DFT results

VMo$_2$S$_4$ [C2/m] | HSE06 (remark: not the ground state) | magnetic moment: 0.43 μB per atom
VPd$_2$Pt [P4/mmm] | rSCAN | magnetic moment: 0.34 μB per atom
TiFeNiAl [F$\bar{4}$3m], (001) plane strained biaxially by +1.5% | WC | magnetic moment: 0.12 μB per atom
MoCd4 [Im-3m] | LDA | magnetic moment: 0.36 μB per atom
Mo$_2$Ru$_3$Ni [P$\bar{6}$m2], +4.5% shear, axes [11$\bar{2}$0] and [1$\bar{1}$00] | PBEsol | magnetic moment: 0.02 μB per atom
tetragonal SrRuO$_3$ [I4/mcm], (110) plane strained biaxially by -0.5% | WC | magnetic moment: 0.30 μB per atom [experiment: unstrained SrRuO3 (orthorhombic): saturation moment per atom 0.28 μB (low temperature)]
Co2Si [P-62m] | r2SCAN | magnetic moment: 0.68 μB per atom
MnAu$_2$Ga [Fm$\bar{3}$m], ε = +2.4% along [110], all other strain components zero | BLYP | magnetic moment: 1.01 μB per atom
MnPd2Pb [Fm-3m], on the lattice of MnPd2Sn | optB86b-vdW | magnetic moment: 1.03 μB per atom
Ru$_2$Rh$_2$Co [Immm] | rMS-RPBEl | magnetic moment: 0.29 μB per atom
WFe$_2$ [Fd$\bar{3}$m] | optB86b-vdW | magnetic moment: 0.64 μB per atom
RuWO$_5$ [I4mm] | r2SCAN+SOC | magnetic moment: 0.21 μB per atom
Sr$_2$CoZnO$_2$Se$_2$ [P3m1], -1.5% strain applied along the [11$\bar{2}$0] axis | v2-sregTM (remark: not the ground state) | magnetic moment: 0.37 μB per atom
RhNiCu [P3m1] | HSE06 | magnetic moment: 0.48 μB per atom
D03 Fe$_3$Ge, +1.2% strain applied along the [111] axis | HSE06 | magnetic moment: 2.13 μB per atom [experiment: unstrained Fe3Ge (Fm-3m): saturation moment per atom 1.323 μB (saturation magnetisation)]
Gd$_3$Sc$_3$TeO$_{12}$ [R3] | HISS | magnetic moment: 1.11 μB per atom
Zr$_2$VFe$_3$ [R$\bar{3}$m] | r2SCAN (remark: doubtful) | magnetic moment: 0.65 μB per atom
Au$_2$MnGeSe$_4$ [I$\bar{4}$2m] | vdW-DF2 | magnetic moment: 0.39 μB per atom
Mn2Hg2SeTe3 [P3m1] | r2SCAN (remark: not the ground state) | magnetic moment: 1.25 μB per atom
Mn$_2$Co$_3$Al [Cmmm], under biaxial strain of +2.25% in the (100) plane, other dimensions fixed | r2SCAN | magnetic moment: 1.36 μB per atom
1T-VSe$_2$ [P$\bar{3}$m1], (0001) plane strained biaxially by -0.8% | SCAN | magnetic moment: 0.35 μB per atom
TbSF [P4/nmm] | HSE06 | magnetic moment: 2.00 μB per atom
Mg$_4$Mn$_4$Si$_3$Ge [I4mm], +1.5% strain applied along the [110] axis | rev-vdW-DF2 (remark: not the ground state; doubtful: the result may owe much to the strain of another method's geometry) | magnetic moment: 0.68 μB per atom
VS$_2$ [R$\bar{3}$m], under biaxial strain of +1.6% in the (0001) plane, other dimensions fixed | r2SCAN+D3(BJ) | magnetic moment: 0.31 μB per atom